Computed values

formula & symmetry & theory & calculated bandgap [eV] & experiment \\
\hline
CsBa$_{2}$BiI$_{2}$ & No. 164 & hybrid DFT (HSE06) & 1.62 & - \\
AsS$_{3}$ & No. 213 & G0W0 with spin-orbit coupling & 4.20 & - \\
WAl$_{4}$Si$_{2}$ & No. 63 & DFT (PBEsol) & 0.00 & - \\
Ca$_{3}$MgSe$_{4}$ & No. 65 & hybrid DFT (HSE06) & 3.11 & - \\
ordered Sn$_{0.25}$Ge$_{0.25}$Si$_{0.5}$ & No. 122 & hybrid DFT (HSE06) & 1.05 & - \\
Mg6Cd2InSe9 & P1 & HSEsol & 0.97 & - \\
Al5Ge & Cmmm & DFT (r2SCAN) & 0.00 & - \\
Nb$_{6}$I$_{13}$F & No. 36 & hybrid DFT (HSE06) & 0.91 & - \\
MgSnS2 & R-3m & HSE06+D3 & 0.73 & - \\
ZnAl(PO$_{4}$)F$_{2}$ & No. 33 & hybrid DFT (HSE06) & 6.99 & - \\
RbSeS & No. 15 & r²SCAN+rVV10 & 1.24 & - \\
LiGdHg30Se8S24 & Cm & r²SCAN+rVV10 & 0.08 & - \\
K$_{8}$Zn$_{8}$Mo$_{12}$O$_{47}$(O$_{2}$) & No. 1 & hybrid DFT (HSE06) & 4.78 & - \\
LiMgVO4 & Cmcm & hybrid DFT (HSE06) & 5.04 & band gap = 3.43 eV (powder, UV-Vis diffuse reflectance) \\
Sr2Al2S5 & P41212 & hybrid DFT (HSE06) & 4.42 & - \\
MgO & Fm-3m & DD-r²SCANH & 8.65 & band gap = 7.7 eV (approximate) \\
magnesium thioaluminate & No. 166 & rev-vdW-DF2 & 2.05 & MgAl2S4 (Pnma): optical gap = 4.33 eV (at 13 K, by optical absorption, on a single crystal) \\
Mg2GaSbN4 & Pc & r²SCAN+rVV10 & 2.13 & - \\
RbK2In3O6 & P-3m1, trigonal & hybrid DFT (HSE06) & 3.69 & - \\
Ag$_{2}$SnCl$_{4}$ & No. 42 & hybrid DFT (HSE06) & 2.58 & - \\
silver thioarsenite & No. 198 & DFT (r2SCAN) & 1.78 & Ag3AsS3 (R3c): optical gap = 2.01 eV (with the transitions taken as indirect, at an unstated temperature, from a Tauc plot) \\
Ta5S2 & I4/mmm & DFT (r2SCAN) & 0.00 & - \\
KZn4P3 & Cmcm & hybrid DFT (HSE06) & 1.23 & - \\
AsTe$_{2}$ & No. 5 & r²SCAN+rVV10 & 0.33 & - \\